DFT results

According to DFT (r2SCAN), monoclinic Al2 Ga1 N4 Sc1 (Pm) has a calculated E_gap of 3.63 eV.

According to PET-MAD-S 1.6 (machine-learned potential), tetragonal Br1 F4 P1 (P4/nmm) has a C44 of 4.73 GPa.

According to DFT (r2SCAN), orthorhombic Cu1 O4 V1 (Imma) has a lattice constant a of 5.613 Å, a b of 6.131 Å, a c lattice constant of 7.534 Å, a density of 4.572 g/cm3, an avg. NN distance r_NN of 1.758 Å and a shortest V–X distance (X in the first shell) of 1.674 Å.

At the DFT-PBE level, hexagonal ordered Si0.5Sn0.5 (P63/mmc) shows a density of states N(E) averaged over approximately E_F ± 0.2 eV of 0.513 states/eV per atom and an energy difference ΔE with respect to the P-3m1 phase of 144.6 meV atom⁻¹.

According to GFN1-xTB (tight binding), monoclinic ordered Sn0.5Ge0.5 (Pm) (under +1.12% shear between [010] and [001]) has an E_strain of 0.255 meV atom⁻¹ and a shearing stress of 0.246 GPa.

At the MACE-MPA-0 (machine-learned potential) level, HfNb2TiC4 (C2/m) (+2.4% biaxial strain in the (001) plane, other dimensions held) shows an E_strain of 27.65 meV atom⁻¹ and a mean in-plane normal stress in the tension-positive convention of 15.32 GPa.

According to PW91, monoclinic Co1 Ge2 Pd3 Si2 (Pm) has a density of states N(E) averaged over approximately E_F ± 0.2 eV of 0.292 states/eV per atom.

According to hybrid DFT (HSE06), trigonal C2 K2 Pd1 (P-3m1) (+2.4% uniaxial deformation along [0001]) has a calculated minimum direct band gap of 2.446 eV. When unstrained C2 K2 Pd1 (P-3m1) is measured, the smallest direct gap is 2.55 eV (powder, diffuse reflectance).